First-principles data

Compound; Symmetry; observed; Functional; Remark; Energy of formation [eV/atom]
CaGa₂Si₂; No. 99; -; PET-OMat-S (machine-learned potential); -; -0.05
CdSn₂ZnO₄; No. 44; -; PBE; -; -1.08
Na₂ClI; No. 166; -; LDA; -; -1.73
La₂NiLiSb₄; No. 115; -; PET-OMat-S (machine-learned potential); -; -0.83
Li₄BaN₂; No. 141; -; SCAN; doubtful: it includes the strain energy of another functional's geometry; -0.52
Sc₅AlN₆; No. 12; -; r2SCAN; -; -2.01
PbZnSSe; No. 187; -; optB88-vdW; -; -0.48
MoTeC2Se2; P2/m; -; PBE; doubtful: it includes the strain energy of another functional's geometry; 0.84
KFeSi3O8; P-1; -; PBE+U; -; -2.88
WPI; No. 187; -; PBE+D3(BJ); -; 0.21
Eu₃Ni₄In₄; No. 217; -; MACE-MPA-0 (machine-learned potential); -; -0.35
SnZnSe2; R-3m; -; r2SCAN; -; -0.43
Ca₂GaSbO₆; No. 123; -; MACE-MPA-0 (machine-learned potential); -; -2.28
La₂NiSiO₆; No. 123; -; optB88-vdW; "not the ground state; doubtful: it includes the strain energy of another functional's geometry"; -3.05
RuCo₂PtSi₈; No. 47; -; r2SCAN+rVV10; -; -0.40
Ta₃SnTe₆; No. 193; -; MACE-MPA-0 (machine-learned potential); -; -0.27
alpha-WO₃; No. 129; WO3 (P21/c): formation enthalpy -842.9 kJ/mol; PBE; -; -2.16
PbFeCr4O8; I-4m2; -; PBE+U; -; -2.07
Sn₂C; No. 156; -; LDA; doubtful: it includes the strain energy of another functional's geometry; 0.63
CuGaSn₂O₆; No. 146; -; MACE-MPA-0 (machine-learned potential); -; -1.52
calcite-type AlBO₃; -; -; PBE; -; -2.69
AlMoN₂; No. 166; -; PET-OMAD-S (machine-learned potential); -; -0.90
HgMnTe₂; No. 8; -; WC; doubtful: it includes the strain energy of another functional's geometry; -0.03
MgGeZnO₃; No. 156; -; MACE-MPA-0 (machine-learned potential); -; -1.69
TaNbCN; No. 160; -; PBE; -; -0.84
Co₂ZnC; No. 225; -; PBEsol; -; 0.86
Fe₅Mn; No. 164; -; PBE; -; 0.12
SnGe3Si2N8; Pm; -; SevenNet-0 (machine-learned potential); -; -0.33
HfTi2O6; I4/mmm; -; PBEsol; -; -3.12
AlInAu₂Sb₄; No. 16; -; LDA; doubtful: it includes the strain energy of another functional's geometry; 0.04
InGaAlSb3; Imm2; -; LDA; -; -0.14
CuCr2Se4; Fd-3m; -; LDA; -; -0.39